[r2SCAN meta-GGA] rhombohedral Sn2AsTe (space group R-3m) (remark: without LO-TO splitting): maximum zone-center phonon frequency (no LO-TO splitting) = 138 1/cm
[r2SCAN meta-GGA] orthorhombic SiO2 (space group Pna2_1) (remark: without LO-TO splitting): maximum zone-center phonon frequency (no LO-TO splitting) = 1202 1/cm; vs lab value: SiO2 (rutile (stishovite), P42/mnm): highest zone-centre phonon 967 cm⁻¹ (Raman scattering)